* α-germanium monoselenide, cobalt substitutional on germanium, 1 in 16: LDA net spin magnetization integrated over the cell 2.902 μ_B, maximum spin magnetic moment on a single atom 2.088 μ_B
* M-type gadolinium tantalate, lutetium substitutional on gadolinium, 1 in 4: PBEsol substitution energy 0.11 eV
* C54-titanium disilicide, rhodium substitutional on titanium, 1 in 12: r2SCAN lattice constant a 4.750 Å, cell parameter along the b axis 8.220 Å, cell parameter along the c axis 8.515 Å, avg. dopant–NN distance (10 neighbors) 2.691 Å, volume change per atom -0.760 %
* orthorhombic BaPd<sub>4</sub>B (#62), neutral barium vacancy, 24-atom cell: AM05 density of states N(E) averaged over approximately E<sub>F</sub> ± 0.4 eV 0.314 states/eV per atom
* tetragonal SrPtAl<sub>2</sub>Si(100) (#107), 10.5 Å film: HSE06 computed band gap 0.00 eV
* rhombohedral Ga<sub>7</sub>N<sub>3</sub>As<sub>4</sub> (#146), neutral gallium vacancy (site 1 of 3), 42-atom cell: PBEsol (remark: doubtful) net spin magnetization integrated over the cell 0.317 μ_B, maximum spin magnetic moment on a single atom 0.059 μ_B
* Ag2BiO4 (I41/a): r2SCAN cell volume per atom 13.3 Å3/atom
* Pb3SnS4 (R-3m), neutral Sn interstitial, 32-atom cell: PBEsol net spin magnetization integrated over the cell 0.098 μ_B, maximum spin magnetic moment on a single atom 0.009 μ_B
* trigonal Ag<sub>3</sub>Al<sub>5</sub> (#156), zinc substitutional on silver (site 2 of 6), 5.56% Zn: HSE06 (remark: doubtful: the k-mesh, or the interpolation on it, may be too coarse) density of states N(E) averaged over approximately E<sub>F</sub> ± 0.4 eV 0.311 states/eV per atom
* MgNi2Si2 (I4/mmm), (100) surface, 9.5 Å film: PBEsol E<sub>surf</sub> 1.53 J/m^2
* Ti2Co3Al (Cmmm), (100) surface, 8.2 Å film: r2SCAN+rVV10 (remark: doubtful) density of states N(E) averaged over approximately E<sub>F</sub> ± 0.2 eV 0.481 states/eV per atom, spin polarization ratio near the Fermi energy -2.20 %, maximum spin magnetic moment on a single atom 1.298 μ_B
* tetragonal AgCu<sub>4</sub>Al<sub>2</sub>(100) (#139), 4.5 Å film: HSE06 (remark: doubtful: it includes the strain energy of another functional's geometry) E<sub>surf</sub> 1.41 J/m^2
* Ba3NiO4 (R-3c), Si substituting for O (next to 1 Ni), 12.5% Si: r2SCAN net spin magnetization integrated over the cell 4 μ_B, maximum spin magnetic moment on a single atom 1.403 μ_B
* rhombohedral In<sub>3</sub>Te(11-20) (#166), 4.1 Å film: TM (remark: doubtful: it includes the strain energy of another functional's geometry) E<sub>surf</sub> 0.48 J/m^2
* tetragonal Ti<sub>6</sub>Ga<sub>2</sub>N (#123), neutral boron interstitial, 36-atom cell: r2SCAN density of states N(E) averaged over approximately E<sub>F</sub> ± 0.4 eV 0.900 states/eV per atom
* Ir<sub>2</sub>Co, thin (110)-oriented layer, about 9 Å thick ({100} on the underlying cubic axes): PBEsol density of states N(E) averaged over approximately E<sub>F</sub> ± 0.2 eV 1.337 states/eV per atom, spin polarization ratio near the Fermi energy -14.77 %, maximum spin magnetic moment on a single atom 1.229 μ_B
* cubic K<sub>4</sub>Ta<sub>3</sub>NbO<sub>12</sub> (#229), zirconium substitutional on tantalum, 1 in 6: HSE06 (remark: doubtful) net spin magnetization integrated over the cell 1 μ_B
* Sn3SiAs4S4 (P1): vdW-DF2 (remark: doubtful: it relaxed to a cell whose proportions differ from the given one's by over 8%) CBM effective mass 0.44 m0
* Cu3AsS4 (Pmn21), Ti substituting for As, 1 in 4: HSE06 computed energy of the lowest unoccupied state relative to the highest occupied state 0.000 eV
* SnZrGe2O7 (C2), neutral O vacancy (site 2 of 4), 33-atom cell: HSE06 computed maximum gap around the Fermi energy 3.448 eV, computed energy of the lowest unoccupied state relative to the highest occupied state 3.448 eV
* tetragonal AgCuZnGeTe<sub>4</sub> (#82), gold substitutional on silver, 1 in 4: optPBE-vdW density of states N(E) averaged over approximately E<sub>F</sub> ± 0.4 eV 0.266 states/eV per atom
* ZrFeCo2 (C2/m), neutral Co-on-Fe antisite (site 1 of 2), 36-atom cell, from the pure elements: PBEsol (remark: doubtful: it relaxed to a cell whose proportions differ from the given one's by over 8%) E<sub>f</sub> 0.02 eV
* monoclinic Nb<sub>2</sub>WMo<sub>6</sub>(001) (#12), 9.8 Å film: HSE06 computed band gap 0.00 eV
* tetragonal zirconium titanate (#113): LDA (remark: doubtful: it includes the strain energy of another functional's geometry) formation enthalpy -3.57 eV per atom [measured: ZrTiO4 (Pbcn): formation enthalpy -2024.1 kJ/mol (298 K)]
* trigonal bismuth selenobromide (#156), nanosheet, 4 layers: HSE06+D3 computed band gap 1.18 eV [measured: bulk BiSeBr (Pnma): band gap 1.5 eV (experimental value quoted from Springer Materials)]
* monoclinic Sc<sub>2</sub>Te (#12): PBEsol density of states N(E) averaged over approximately E<sub>F</sub> ± 0.4 eV 1.029 states/eV per atom, G<sub>Hill</sub> 26.96 GPa, E<sub>Hill</sub> 68.08 GPa, ν<sub>H</sub> 0.263, polycrystalline longitudinal elastic wave velocity v<sub>l</sub> 4.205 km s⁻¹, polycrystalline shear wave velocity 2.385 km s⁻¹
* Gd2OS2 (P21/c), (110) surface, 10.6 Å film: r2SCAN E<sub>surf</sub> 1.12 J/m^2
* trigonal La<sub>2</sub>YO<sub>3</sub> (#164): PBEsol cell volume per atom 15.5 Å3/atom
* trigonal silicon carbide (#156), oxygen substitutional on carbon (site 1 of 5), 1 in 35: DD-PBE0 computed maximum gap around the Fermi energy 1.946 eV [measured: undoped SiC (4H polytype, P63mc): band gap 3.26 eV]
* monoclinic Hf<sub>2</sub>PtGe<sub>2</sub>(010) (#12), 4.0 Å film: r2SCAN density of states N(E) averaged over approximately E<sub>F</sub> ± 0.2 eV 0.594 states/eV per atom
* HfNb2Sn (P21/m): PBEsol+DMFT computed band gap 0.00 eV
* monoclinic InGaS<sub>2</sub> (#8), nanosheet, 2 layers: mBEEF (remark: doubtful) electron affinity χ 3.61 eV